ordered Mg₀.₂₅Cd₀.₂₅Zn₀.₅S [Cm], +1.6% biaxial strain in the (001) plane by PET-OMat-S (machine-learned potential) -> volume 22.6 Å³ per atom
ordered In₀.₂₅Al₀.₇₅P₀.₅Sb₀.₅ [Amm2] by hybrid DFT (HSE06) -> volume 25.9 Å³ per atom
AlGa₃NAs₃ [Pm] by r²SCAN+D4 -> volume 19.0 Å³ per atom
GaCu₂AsSe₄ [I-42m] by DFT (LDA) -> volume 22.0 Å³ per atom
4H-ZnS, +3.6% biaxial strain in the (0001) plane by Stillinger-Weber (force field) -> volume 20.4 Å³ per atom; vs observed: unstrained ZnS (4-layer polytype, P63mc): volume = 19.81 Å³/atom (diffraction)
antiperovskite Mn3PtN [Pm-3m] by revTPSS (remark: not the ground state) -> volume 11.9 Å³ per atom; vs observed: volume = 12.53 Å³/atom (diffraction)
ordered Al₀.₅In₀.₂₅Ga₀.₂₅P₀.₂₅Sb₀.₇₅ [Amm2] by PET-MAD-S 1.6 (machine-learned potential) -> volume 28.3 Å³ per atom
ordered Zn₀.₅Cd₀.₅SnP₁.₅As₀.₅ [P1], -1% biaxial strain in the (001) plane by DFT-PBEsol -> volume 24.1 Å³ per atom
antiperovskite PbSr₃O by PBEsol+D3(BJ) -> volume 25.8 Å³ per atom; vs observed: volume = 27.32 Å³/atom (diffraction)
Hf₂ZnAl₃ intermetallic [R-3m] by DFT-PBEsol -> volume 16.6 Å³ per atom
CsBiS2 [R-3m] by BLYP -> volume 33.3 Å³ per atom
lithium lead fluoride (Li₂PbF₆) [P-31m] by PET-MAD-S 1.6 (machine-learned potential) -> volume 11.3 Å³ per atom
rubidium barium antimonide (RbBaSb) [P6₃/mmc] by PET-OMat-S (machine-learned potential) -> volume 42.8 Å³ per atom
niobium molybdenum nitride (NbMoN₂) [Pmc2₁] by SevenNet-0 (machine-learned potential) -> volume 10.7 Å³ per atom
hafnium tin oxide (HfSnO) [P3m1] by DFT (LDA) -> volume 19.6 Å³ per atom
zirconium tantalum nitride (Zr₃TaN) [Pm-3m] by DFT (r2SCAN) -> volume 18.2 Å³ per atom